Calculated properties

Q: What does SCAN give for Y$_2$Sc$_5$GaN$_8$ [C222]?
A: The orientationally averaged effective hole mass (harmonic average) is 0.375 m₀.

Task: estimate the AM05 result for an ultrathin sheet of Cd$_3$ZnF$_8$.
Answer: E$_{vac}$ − E$_{VBM}$ 8.63 eV

Q: What does GGA-PBE give for Ge-III?
A: The polycrystalline shear wave velocity is 2.759 km s⁻¹ and the θ$_D$^el is 324.8 K.
In experiments on Ge (Fd-3m), the transverse speed of sound is 3.26 km/s. In experiments on Ge (phase not stated), the Debye temperature is 374 K (listed as high-temperature value).

Q: What does PET-MAD-S 1.6 (machine-learned potential) give for HgPbSe$_2$ [P4/mmm] (remark: without LO-TO splitting)?
A: The ω$_{max}$(Γ) is 116 cm-1.

Q: What does GGA-PBE give for HfTiC [R3m]?
A: The electronic DOS in a window of about ±0.2 eV centered on the Fermi energy is 0.617 states/eV per atom, the average Fermi velocity is 3.122 10⁵ m/s, the orientationally averaged unscreened plasma frequency is 3.675 eV, the unscreened plasma energy in the basal plane is 3.969 eV, the c-axis Drude plasma frequency is 3.003 eV and the ρ × λ (directional average) is 13.15 10⁻¹⁶ Ω m².

Task: estimate the PBE+rVV10L result for a sheet of Mo2SSe3 (+1% uniaxial strain in its plane, at right angles to a shortest lattice vector).
Answer: ΔE vs. the undeformed cell 1.018 meV/atom and uniaxial membrane stress (negative in compression) 1.090 N/m

Q: What does GGA-PBE give for TiTaC2 [P63mc]?
A: The formation energy from the elements is -0.27 eV atom⁻¹.

Task: estimate the GGA-PBEsol result for a sheet of GeSSe (remark: doubtful).
Answer: E$_{vac}$ − E$_{VBM}$ 5.95 eV

Task: estimate the GGA-PBEsol result for Sr2GaMnO5F [Pmmm] (+3% shear strain between [100] and [001]) (remark: not the ground state).
Answer: net magnetic moment μ 0.30 μ_B/atom

Task: estimate the GGA-PBEsol result for W3MoO12 [Pmm2] (+0.75% biaxial strain in the (100) plane) (remark: doubtful).
Answer: orientationally averaged effective hole mass (harmonic average) 1.651 m₀

Task: estimate the GGA-PBE result for MgCd$_3$Zn$_2$O$_6$ [P3m1].
Answer: a-axis length 3.445 Å, unit-cell edge length c 34.12 Å, mass density 5.572 g/cc and ⟨d$_{NN}$⟩ 2.062 Å

Task: estimate the GGA-PBE result for L10 MnNi.
Answer: average volume per atom 12.1 Å³ per atom
In the lab, it shows a volume of 11.89 Å³/atom (diffraction).

Q: What does MACE-MPA-0 (machine-learned potential) give for delafossite AuAlO$_2$ [R$\bar{3}$m]?
A: The formation energy from the elements is -1.72 eV atom⁻¹.

Task: estimate the GGA-PBE result for InP$_3$ [R$\bar{3}$m] (at 2 gigapascals).
Answer: electronic DOS in a window of about ±0.2 eV centered on the Fermi energy 0.129 states/eV per atom

Task: estimate the PET-MAD-S 1.6 (machine-learned potential) result for HfTiNbN$_3$ [P3m1].
Answer: formation energy from the elements -1.69 eV atom⁻¹

Task: estimate the DFT-LDA result for rock-salt ScN [Fm-3m] (+1.2% uniaxial strain along [110]).
Answer: average volume per atom 11.0 Å³ per atom
In the lab, unstrained ScN (Fm-3m) shows a volume of 11.46 Å³/atom (diffraction).

Q: What does rev-vdW-DF2 give for HfPtS$_4$ [P2/m] (biaxial ε$_∥$ = -3.6%, (100) plane) (remark: doubtful)?
A: The effective mass of electrons is 0.63 m₀.

Task: estimate the GGA-PBE result for TaNbP$_2$ [P$\bar{6}$m2] (at 16 gigapascals).
Answer: average volume per atom 14.9 Å³ per atom

Q: What does GGA-PBEsol give for Sc6GaC2Bi [P4/mmm] (+1% uniaxial strain along [001])?
A: The electronic DOS in a window of about ±0.2 eV centered on the Fermi energy is 0.504 states/eV per atom, the ΔE vs. the undeformed cell is 1.177 meV/atom and the axial stress under uniaxial loading (tensile positive) is 2.167 GPa.

Task: estimate the GGA-PBE result for LaMn$_3$Ga$_2$ [P6/mmm].
Answer: net magnetic moment μ 0.32 μ_B/atom

Task: estimate the LDA+U result for Mn$_2$ZrTiO$_6$ [R3] (biaxial ε$_∥$ = +1.2%, (0001) plane) (remark: not the ground state).
Answer: maximum spin magnetic moment on a single atom 4.584 Bohr magnetons

Q: What does r²SCAN give for MoAg [Cmmm]?
A: The formation energy from the elements is 0.53 eV atom⁻¹.

Task: estimate the rev-vdW-DF2 result for InGaAsI [P$\bar{6}$m2].
Answer: a-axis length 4.066 Å, unit-cell edge length c 19.52 Å, mass density 4.592 g/cc and ⟨d$_{NN}$⟩ 2.774 Å

Q: What does rSCAN give for HfTi$_3$O$_8$ [C2/m] (biaxial ε$_∥$ = +3.6%, (001) plane)?
A: The average volume per atom is 11.2 Å³ per atom.

Task: estimate the GGA-PBEsol result for Si$_2$C$_3$ [I$\bar{4}$m2] (+2.4% [001] uniaxial strain).
Answer: average volume per atom 9.5 Å³ per atom

Q: What does GFN1-xTB (tight binding) give for B$_2$NP [Cm]?
A: The effective mass of electrons is 2.53 m₀.

Q: What does GGA-PBEsol give for GaIn$_3$Sb$_4$ [Amm2] (+2.4% [010] uniaxial strain)?
A: The average volume per atom is 33.5 Å³ per atom.

Task: estimate the GGA-PBEsol result for Si$_4$GeSn$_3$ [Cmm2] (biaxial ε$_∥$ = +1.6%, (001) plane).
Answer: theoretical VBM–CBM gap 0.00 eV

Q: What does GGA-PBEsol give for Hg$_2$SeTe [P3m1]?
A: The a-axis length is 4.470 Å, the unit-cell edge length c is 7.321 Å, the mass density is 7.968 g/cc, the ⟨d$_{NN}$⟩ is 2.699 Å, the d$_{min}$(Hg–first shell) is 2.655 Å and the maximum first-shell bond length around mercury is 2.822 Å.

Q: What does PET-OMAD-S (machine-learned potential) give for L11 PtCu [R-3m] (at 12 GPa)?
A: The average volume per atom is 12.7 Å³ per atom.

Q: What does GGA-PBEsol give for GaAl$_6$P$_7$ [R3m]?
A: The orientationally averaged effective hole mass (harmonic average) is 0.347 m₀.

Q: What does DFT-LDA give for Cu$_4$NH [P$\bar{4}$3m] (under biaxial strain of +2.4% in the (001) plane, other dimensions fixed)?
A: The theoretical VBM–CBM gap is 0.00 eV.